Computed values

TaNbCN [P3m1], B substituting for C, 1 in 9 / GGA-PBEsol / D(E) averaged from about 0.4 eV below to about 0.4 eV above EF 0.385 states/eV per atom
Al2SeS [R3m], sheet, 1 layer / HSE06@PBE (remark: doubtful) / conduction band minimum below the vacuum level 3.76 eV
Ba₃PbS₄O₁₂ [Pm, no. 6] / optB88-vdW (remark: doubtful: it includes the strain energy of another functional's geometry) / ΔE_mix vs. Pnma PbSO₃ and Pnma BaSO₃ 3.919 meV atom⁻¹
hafnium zirconium nitride (HfZr₂N₃) [Immm, no. 71], (010) facet, 9.1-Å-thick slab / GGA-PBE (remark: doubtful: it includes the strain energy of another functional's geometry) / specific surface energy 1.46 J/m^2
ZrSeTe [P-6m2, no. 187], arsenic on the tellurium site (As_{Te}), 25% As-doped / PBE+D3(BJ) (remark: doubtful: the average over energy may be far from the value at the Fermi level itself, and can even change the other way) / D(E) averaged from about 0.4 eV below to about 0.4 eV above EF 0.544 states/eV per atom
Al2O3 [R3m], (11-20) surface, 7.6 Å film / HSE06@PBE / E_vac − E_VBM 8.05 eV
hafnium germanide (Hf₃Ge₂) [P4/mbm, no. 127], (100) facet, 10.7-Å-thick slab / GGA-PBEsol / average distance from each atom to its closest neighbor 2.683 Å / film thickness t from the outermost nuclear positions 9.217 Å / smallest interatomic separation 2.591 Å
3R-MoS2 [R3m], sheet, 2 layers / GGA-PBEsol (remark: doubtful) / conduction band minimum below the vacuum level 4.40 eV [lab value: MoS2 (P63/mmc): electron affinity = 4 eV]
half-Heusler TaFeSb, (110) facet, 14.7-Å-thick slab / r²SCAN (remark: doubtful) / computed band gap 0.00 eV [lab value: bulk TaFeSb (F-43m): band gap = 0.53 eV (room-temperature FTIR reflectance)]
TiNbLi₂ intermetallic [P4/mmm, no. 123] / GGA-PBE / volume per atom 15.5 A^3/atom
Se [Pbam, no. 55], substitutional chlorine dopant (Cl_{Se}), 1 in every 32 substituted / GGA-PBE / substitution energy E_sub -0.06 eV
calcium cadmium fluoride (CaCdF₄) [Pmmn, no. 59], (100) facet, 5.8-Å-thick slab / PBE0@PBE / E_vac − E_VBM 8.91 eV
InAl3N4 [Cm], (010) surface, 8.0 Å film / GGA-PBEsol / average distance from each atom to its closest neighbor 1.880 Å / film thickness t from the outermost nuclear positions 6.793 Å / smallest interatomic separation 1.797 Å
NiHg₂CdPb₂ intermetallic [R-3m, no. 166], (11-20) facet, 9.3-Å-thick slab / GGA-PBE (remark: doubtful: it includes the strain energy of another functional's geometry) / specific surface energy 0.61 J/m^2
BaAg₂Ga intermetallic [R-3m, no. 166] / MACE-MPA-0 (machine-learned potential) / bulk modulus K 33 GPa
Rb₄Au₇Sn₂ intermetallic [R-3m, no. 166] / r²SCAN / ΔHf -0.40 eV/atom
ordered HfNCl₀.₅Br₀.₅ [R3m, no. 160] / LDA / min. optical phonon freq. at Γ (imag. as negative) 93.57 cm-1
InGa₅P₂As₄ [P3m1, no. 156], neutral gallium monovacancy (V_{Ga}) (site 2 of 5), 36-site supercell / r²SCAN (remark: doubtful) / total spin magnetic moment of the cell 0.076 μ_B / maximum atom-resolved spin moment 0.014 μ_B
RuIr intermetallic [R-3m, no. 166], (11-20) facet, 6.8-Å-thick slab / GGA-PBE / average distance from each atom to its closest neighbor 2.595 Å / film thickness t from the outermost nuclear positions 5.161 Å / smallest interatomic separation 2.579 Å
GeSi₅ [Imm2, no. 44], (100) facet, H-terminated 5.8 Å slab / HSE06@PBE / conduction band minimum below the vacuum level 3.03 eV
hafnium zirconium tungsten nitride (HfZr₂W₃N₆) [P-6, no. 174] / GGA-PBE (remark: doubtful: it includes the strain energy of another functional's geometry) / ΔE_mix vs. P-6 HfWN₂ and P-6 ZrWN₂ 11.85 meV atom⁻¹
LaScYSbO6 [R3] / LDA / harmonic mean of the directional hole effective masses 4.140 m_0
ordered PtGe₀.₅Si₀.₅ [Pmn2₁, no. 31], (100) facet, 5.5-Å-thick slab / GGA-PBE / work function Φ 4.75 eV
BaMg2Bi2 [P-3m1], In substituting for Mg, under +1.5% of biaxial strain in the (0001) plane, 25% In / r2SCAN+D3(BJ) / computed HOMO-LUMO energy gap ΔEHL 0.000 eV
Ti [P6/mmm, no. 191], (10-10) facet, 9.0-Å-thick slab / LDA / average distance from each atom to its closest neighbor 2.611 Å / film thickness t from the outermost nuclear positions 7.428 Å / smallest interatomic separation 2.516 Å
ordered Hf₀.₂₅Zr₀.₅Ti₀.₂₅Se₂ [P2/m, no. 10], 2D slab, 1L / optB88-vdW / energy of cleavage 0.39 J/m^2
ordered Ta₀.₂₅Nb₀.₇₅C [R-3m, no. 166], (11-20) facet, 7.9-Å-thick slab / r²SCAN / work function Φ 3.79 eV
ordered Sr₃Al₀.₅In₀.₅N₃ [P-6, no. 174] / PET-OMat-S+D3(BJ) (machine-learned potential) / bulk modulus K 63 GPa
PbGeSi₆C₆Sn₂ [Pm, no. 6] / PET-OMAD-S (machine-learned potential) (remark: doubtful: the cell and its end members may not have kept one structure) / ΔE_mix vs. Pm GeSi₃C₃Sn and Pm PbSi₃C₃Sn 7.609 meV atom⁻¹
Al3GaTe4 [I-42m] / GGA-PBE / largest normal-mode wavenumber at the simulation cell's Brillouin-zone center 300.1 cm-1
potassium aluminum antimonide (KAlSb₄) [Pnma, no. 62] / GGA-PBEsol / lattice parameter a 10.24 Å / b-axis lattice constant 4.241 Å / lattice parameter c 17.87 Å
ordered InP₀.₅As₀.₅ [R3m, no. 160], neutral indium monovacancy (V_{In}) (next to 1 As and 3 P), 28-site supercell / GGA-PBE (remark: doubtful: the moment doesn't fit the electron count, so bands are partly filled on this k-mesh) / total spin magnetic moment of the cell 1.913 μ_B / maximum atom-resolved spin moment 0.146 μ_B